Calculated properties

| formula | symmetry | case | functional | V/N [Å^3/atom] | measured |
|---|---|---|---|---|---|
| HfZrRu2As2 | P-4m2 | - | PBEsol | 18.3 | - |
| HgPtCl₆ | C2/m | - | vdW-DF | 27.0 | - |
| NaCdP | F-43m | - | SOGGA | 20.9 | - |
| PbRuTeO₆ | P312 | at 5 GPa | MACE-MPA-0 (machine-learned potential) | 14.1 | - |
| InGaPSb | R3m | - | r2SCAN | 27.5 | - |
| W₄Mo | Fmmm | +0.8% uniaxial strain along [010] | PBEsol | 15.7 | - |
| K₂CdSnS₄ | C2 | +1.6% uniaxial strain along [010] | SevenNet-l3i5 (machine-learned potential) | 30.1 | - |
| Cd₃Zn₂Se₂Te₃ | R3m | +0.75% biaxial strain in the (0001) plane | PBEsol | 29.4 | - |
| TiNbSiC | P6₃mc | - | SG4 | 13.0 | - |
| SrIrZn₂ | R3m | -1.5% biaxial strain in the (0001) plane | HSE06 | 22.0 | - |
| La2NbAsO8 | I-4m2 | +1% biaxial strain in the (100) plane | PBEsol | 15.7 | - |
| TaW₂CN₂ | C2 | at 5 GPa | HSE06 | 10.2 | - |
| TaNbAgCl₁₂ | P1 | - | HSE06+D3(BJ) | 24.9 | - |
| Sn₃PO₄F₃ | R3 | - | WC | 16.3 | volume = 17.34 Å³/atom (diffraction) |
| Ga₃SbN₂ | Cmc2₁ | - | PBEsol | 15.5 | - |
| TaMo₅ | P4/mmm | - | MS-PBEl | 15.9 | - |